Computed values

When NiSi2 (Fm-3m) (+3% biaxial strain in the (001) plane) is calculated with PBE, the density is 4.645 g/cc, the mean NN distance is 2.374 Å, the shortest Si nearest-neighbour distance is 2.374 Å, the longest center-to-vertex distance in the Si coordination polyhedron is 2.374 Å and the εzz (z normal to the (001) plane) is -4.014 %. When unstrained NiSi2 (cubic, Fm-3m) is measured, the density is 4.89 g/cm³.

We ran PBE on ZrMoN2 (P-3m1) and found that its cell volume per atom is 11 A^3/atom.

When wurtzite MgO (P63mc) (at 1.5 GPa) is calculated with PBEsol+D3, the calculated bandgap is 3.3 eV. Measurements on MgO (Fm-3m) at ambient pressure find a band gap of 7.7 eV (approximate).

We ran AM05 on Mg2Pb (Fm-3m) (on the lattice of Mg2Sn) (remark: doubtful) and found that its mean density of states in a window of roughly ±0.2 eV centred on EF is 0.069 states/eV per atom.

We ran LDA on PbSi7C4Ge4 (P3m1) (remark: doubtful: it includes the strain energy of another functional's geometry) and found that its ΔEf is 0.2 eV/atom.

When ordered ZrS1.5Te0.5 (No. 156) (+3% (0001) biaxial strain, out-of-plane dimension fixed) is calculated with LDA, the mean density of states in a window of roughly ±0.2 eV centred on EF is 0.355 states/eV per atom.

We ran PET-OMat-S (machine-learned potential) on FePdTi (No. 74) (remark: without LO-TO splitting) and found that its highest phonon wavenumber at q = 0 (without LO–TO splitting) is 358 cm-1.

When N7NbTi2Zr4 (No. 166) is calculated with MACE-MPA-0 (machine-learned potential), the bulk modulus is 262 GPa.

We ran LDA on AsNaZn (No. 129) ((001) plane strained biaxially by +0.75%) (remark: without LO-TO splitting) and found that its highest phonon wavenumber at q = 0 (without LO–TO splitting) is 245 cm-1.

When TiWO5 (Pmn21) (+4.5% shear strain between [010] and [001]) is calculated with r2SCAN, the mean NN distance is 1.809 Å, the shortest W nearest-neighbour distance is 1.762 Å and the longest center-to-vertex distance in the W coordination polyhedron is 2.113 Å.

We ran LDA on Mo2Si4TiZr (No. 25) (ε_[001] = +2%, uniaxial) and found that its calculated bandgap is 0.0 eV.

We ran GFN1-xTB (tight binding) on GeSi3C4 (P3m1) (remark: without LO-TO splitting) and found that its highest phonon wavenumber at q = 0 (without LO–TO splitting) is 768 cm-1.

When NiSi (No. 216) is calculated with MACE-MPA-0 (machine-learned potential), the cell volume per atom is 17 A^3/atom. When NiSi (Pnma) is measured, the volume is 12.10 Å³/atom (diffraction).

We ran PBE+D3(BJ) on Mo2Se8TiW (No. 187) and found that its ΔEf is -0.7 eV/atom.

We ran r2SCAN+rVV10 on HfMoSe3Te (No. 156) (under +2.25% shear between [11-20] and [0001]) and found that its mean density of states in a window of roughly ±0.2 eV centred on EF is 0.282 states/eV per atom, its energy relative to the unstrained structure is 0.351 meV atom⁻¹ and its shear stress σs is 0.191 GPa.

When CoCu (No. 187) is calculated with PET-OMat-S (machine-learned potential), the elastic stiffness constant C44 is 48.67 GPa, the Poisson's ratio (Hill) is 0.331, the longitudinal acoustic velocity (polycrystalline average) is 5.367 km/s, the polycrystalline shear wave velocity is 2.698 km/s and the ΘD (elastic) is 400.9 K.

When ordered CdS0.8Se0.2 (No. 8) ((010) plane strained biaxially by +2%) is calculated with Stillinger-Weber (force field), the cell volume per atom is 26 A^3/atom.

We ran PBEsol on a sheet of CrOI (remark: not the ground state) and found that its E_vac − E_CBM is 4.4 eV.

When O4TaTi (No. 65) is calculated with CHGNet 0.3.0 (machine-learned potential), the cell volume per atom is 11 A^3/atom.

We ran PET-OMat-S (machine-learned potential) on ordered Sn0.5Ge2.5N4 (No. 166) (ε_[1-100] = +1%, uniaxial) and found that its energy relative to the unstrained structure is 1.171 meV atom⁻¹ and its applied uniaxial stress (σ > 0 for tension) is 3.482 GPa.

When O8Ti3V (No. 12) (under uniaxial strain of +3% in the [010] direction, other dimensions fixed) is calculated with r2SCAN, the magnetization M is 0.1 μ_B/atom.

We ran r2SCAN on ordered Pd2Ge0.75Si0.25 (No. 187) and found that its mean density of states in a window of roughly ±0.4 eV centred on EF is 0.423 states/eV per atom.

When MoNi6Si6 (No. 191) ((0001) plane strained biaxially by +1.2%) is calculated with PBE, the cell volume per atom is 12 A^3/atom.

We ran MACE-MPA-0 (machine-learned potential) on Nb2MnFe (P4/mmm) and found that its cell volume per atom is 14 A^3/atom.

When Fe2Pd9Pt (No. 123) is calculated with EAM (force field), the cell volume per atom is 14 A^3/atom.

We ran PET-OMat-S (machine-learned potential) on ZrTiS4 (P4/nbm) (started as Pban) and found that its cell volume per atom is 20 A^3/atom.

When Li6SbBi (R-3m) (+0.5% biaxial strain in the (0001) plane) is calculated with SCAN, the effective mass of electrons is 0.34 m₀.

When CGe4Si5 (No. 160) (under uniaxial strain of +2% in the [0001] direction, other dimensions fixed) is calculated with MS2, the calculated bandgap is 0.0 eV.

When a sheet of Bi2SSeTe is calculated with PBEsol, the lattice constant a is 4.152 Å, the mean NN distance is 2.879 Å, the thickness excluding van der Waals radii is 7.133 Å, the shortest Te nearest-neighbour distance is 3.206 Å and the longest center-to-vertex distance in the Te coordination polyhedron is 3.206 Å.

We ran PBE on Cd2S5Se3Zn6 (No. 156) ((11-20) plane strained biaxially by +1%) and found that its effective mass of electrons is 0.13 m₀.

We ran PW91 on Ga4AlP2Bi3 (R3m) and found that its mean density of states in a window of roughly ±0.2 eV centred on EF is 0.149 states/eV per atom.

When orthorhombic N2SnZn (No. 33) is calculated with PET-OMAD-S (machine-learned potential), the cell volume per atom is 13 A^3/atom.